First-principles data

Within PBE+D3(BJ), Ge substituting for Al in a sheet of AlPN2 (25% Ge) is found to have a calculated maximum bandgap in the neighbourhood of the Fermi energy of 0.905 eV and a calculated ε(lowest unoccupied) − ε(highest occupied) of 0.000 eV. When Ga2AlN3 (alloy, P63mc) is measured, the band gap is 4.09 eV (film, photoluminescence peak). O on the N site (next to 4 Ga) in Ga$_{2}$AlN$_{3}$ (P3m1, no. 156) (under +4.5% of biaxial strain in the (0001) plane ({111} on the underlying cubic axes), 1 in 12) was studied in GGA-PBE, where its calculated maximum bandgap in the neighbourhood of the Fermi energy equals 1.502 eV and its calculated ε(lowest unoccupied) − ε(highest occupied) equals 0.000 eV. Li on the Zn site in Mg$_{2}$ZnO$_{3}$ (P-3m1, no. 164) (1 in 9) was studied in r²SCAN, where its calculated maximum bandgap in the neighbourhood of the Fermi energy equals 4.150 eV and its calculated ε(lowest unoccupied) − ε(highest occupied) equals 0.000 eV. Within r²SCAN, C substituting for N (next to 3 Ga and 1 In) in Ga6InAlN8 (P-42m) (12.5% C) is found to have a calculated maximum bandgap in the neighbourhood of the Fermi energy of 1.682 eV and a calculated ε(lowest unoccupied) − ε(highest occupied) of 0.000 eV. Within GGA-PBEsol, TeSe$_{5}$ (P1, no. 1) (remark: doubtful) is found to have a calculated maximum bandgap in the neighbourhood of the Fermi energy of 0.606 eV and a calculated ε(lowest unoccupied) − ε(highest occupied) of 0.606 eV. A neutral N vacancy (site 6 of 8) in Ge2SiN4 (Pm) (28-atom cell) was studied in GGA-PBEsol, where its calculated maximum bandgap in the neighbourhood of the Fermi energy equals 0.750 eV and its calculated ε(lowest unoccupied) − ε(highest occupied) equals 0.000 eV. Within mBJ, Ba2ZnMoO6 (Fm-3m) is found to have a calculated maximum bandgap in the neighbourhood of the Fermi energy of 2.940 eV and a calculated ε(lowest unoccupied) − ε(highest occupied) of 2.940 eV. Within r²SCAN+rVV10, a neutral F vacancy in rhombohedral LaOF (24-atom cell) is found to have a calculated maximum bandgap in the neighbourhood of the Fermi energy of 2.993 eV and a calculated ε(lowest unoccupied) − ε(highest occupied) of 0.984 eV.